Calculated properties

Task: estimate the DFT (PBE) result for Al2NP (space group P-4m2, tetragonal) (at the lattice parameters of Ga2PN).
Answer: average nearest-neighbor distance ⟨d_NN⟩ 2.117 Å and avg. NN distance at the Al site (4 neighbors) 2.191 Å

Q: What does vdW-DF give for Ag2S6TeV3 (space group P-62m, hexagonal) (under uniaxial strain of -2.4% in the [1-100] direction)?
A: The near-Fermi-level density of states (DOS, window half-width ≈ 0.4 eV) is 0.448 states/eV per atom.

Task: estimate the DFT (PBEsol) result for FeHfNO (space group R3m, rhombohedral).
Answer: ΔH_f -1.54 eV per atom

Q: What does MACE-MPA-0 (machine-learned potential) give for magnesium germanium nitride (MgGeN2) (space group R3m, rhombohedral) (+1.5% (0001) biaxial strain)?
A: The lowest zone-center optical phonon frequency (negative if imaginary) is 153.3 cm^-1.

Q: What does DFT (PBEsol) give for CdS4Zn3 (space group P3m1, trigonal) (under uniaxial strain of -1.2% in the [1-100] direction)?
A: The atomic volume is 20.4 Å³/atom.

Q: What does HSE06@PBE give for Ge3N8Si2Sn (space group Pm, monoclinic) (+0.8% (001) biaxial strain)?
A: The calculated E_g^dir is 3.573 eV.

Task: estimate the SevenNet-0+D3(BJ) (machine-learned potential) result for Cd5S4Se (space group Imm2, orthorhombic).
Answer: atomic volume 25.9 Å³/atom

Task: estimate the HSE06@PBE result for K2TaNbO6 (space group R3m).
Answer: calculated E_g^dir 3.853 eV

Task: estimate the MACE-MPA-0 (machine-learned potential) result for C15 ZrZn2 (space group Fd-3m) (at 5 GPa).
Answer: lowest zone-center optical phonon frequency (negative if imaginary) 108.2 cm^-1

Task: estimate the HSE06 hybrid DFT result for Ba2OPbSr (space group P4/mmm, tetragonal) (+1.2% (001) biaxial strain).
Answer: calculated energy band gap 0.18 eV

Q: What does DFT-LDA give for Al2LaO6Y (space group I-42m, tetragonal)?
A: The calculated E_g^dir is 3.493 eV.

Q: What does PET-OMat-S (machine-learned potential) give for elemental silver (Ag) (space group Im-3m, cubic)?
A: The E − E_fcc is 21.63 meV atom⁻¹.

Task: estimate the PBE+U result for SnV3O4F6 (space group Fm-3m).
Answer: max. atomic spin moment m_s 1.230 μB

Q: What does r2SCAN meta-GGA give for hafnium titanate (HfTiO4) (space group I-4m2, tetragonal)?
A: The atomic volume is 12.7 Å³/atom.

Task: estimate the PET-OMat-S (machine-learned potential) result for GeSn2N4 (space group P21/m) (remark: without LO-TO splitting).
Answer: top zone-centre optical mode 807 cm^-1

Q: What does DFT (PBEsol) give for C8Si7Zr (space group P3m1, trigonal)?
A: The electron effective mass m* is 0.32 m₀.

Task: estimate the PBE0@PBE result for InAlN2 (space group R3m) (at 3 GPa).
Answer: calculated energy band gap 2.59 eV
Measurements on Al0.5In0.5N (alloy, wurtzite, P63mc) find an optical gap of 2.56 eV (film, sputtered on sapphire, degenerate n-type 10^20-10^21 cm-3, Burstein-Moss shifted).

Q: What does DFT (PBEsol) give for magnesium metasilicate (MgSiO3) (space group R3c, rhombohedral) (under uniaxial strain of -0.8% in the [1-100] direction)?
A: The strain-induced change in total energy is 0.684 meV atom⁻¹ and the longitudinal stress in uniaxial tension (+) or compression (−) is -3.230 GPa.

Task: estimate the r2SCAN meta-GGA result for zinc blende gallium(III) arsenide (space group F-43m, cubic) (-1.5% (001) biaxial strain).
Answer: atomic volume 22.4 Å³/atom
As measured, unstrained GaAs (F-43m) has a volume of 22.59 Å³/atom (diffraction).

Task: estimate the PBEsol0 result for Ge13Si (space group R3m, rhombohedral).
Answer: calculated E_g^dir 1.324 eV

Task: estimate the r2SCAN meta-GGA result for AuCo9In2 (space group Cmmm, orthorhombic) (P = 6 GPa).
Answer: net magnetization 1.30 μB per atom

Task: estimate the HSE06 hybrid DFT result for Ga4SSe2Te (space group P3m1, trigonal) (+3% (0001) biaxial strain) (remark: doubtful: the step to a band edge, which was taken from another method's bands, may not hold here).
Answer: calculated energy band gap 0.74 eV

Q: What does DFT-LDA give for Sb4Se3Te3 (space group Pm) (-3% uniaxial strain along [100])?
A: The strain-induced change in total energy is 2.687 meV atom⁻¹ and the longitudinal stress in uniaxial tension (+) or compression (−) is -0.953 GPa.

Q: What does PBE0@PBE give for La2P2TeZn (space group P-6m2, hexagonal) (+0.75% (0001) biaxial strain)?
A: The calculated energy band gap is 2.64 eV.